Simulation summary

When ordered Hg0.5Cd0.5Te (#8) is calculated with r2SCAN+rVV10, the volume is 34.7 Å³ per atom.
We ran r²SCAN on Cu2Ru3O8 (C2/m) and found that its volume is 10.8 Å³ per atom.
When SnO (P4/nmm) is measured, the volume is 17.48 Å³/atom (diffraction). We ran r2SCAN+rVV10 on SnO (#64) and found that its volume is 17.7 Å³ per atom.
We ran r²SCAN on a statistically disordered mixed crystal of Y0.767Sc0.233Se (#225) and found that its volume is 23.1 Å³ per atom.
We ran r²SCAN on a statistically disordered mixed crystal of Zn2V0.5P1.5O7 (#12) (remark: The cell didn't keep the structure that is given, since its atoms lie 0.31 Å (rms) from their sites, so its values are those of a distorted form) and found that its volume is 11.4 Å³ per atom.
We ran r2SCAN+U on a statistically disordered mixed crystal of Sr0.625Ca0.375V4O9 (#85) and found that its volume is 12.9 Å³ per atom.
We ran r²SCAN on Ta2MoO6 (#12) and found that its volume is 11.7 Å³ per atom.
When V2S3 (#11) is calculated with r²SCAN, the volume is 17.2 Å³ per atom.
When a statistically disordered mixed crystal of Co0.746Pd0.254 (#225) is calculated with r²SCAN, the volume is 12.0 Å³ per atom.
When MnInO3 (#194) is calculated with r2SCAN+U, the volume is 11.6 Å³ per atom.
When a random alloy of Cu3Sb0.5Fe0.5S4 (I-42m) is calculated with r²SCAN, the volume is 18.5 Å³ per atom.
In experiments on ZrO2 (Fm-3m), the volume is 10.99 Å³/atom (diffraction). When c-ZrO2 is calculated with r²SCAN, the volume is 11.0 Å³ per atom.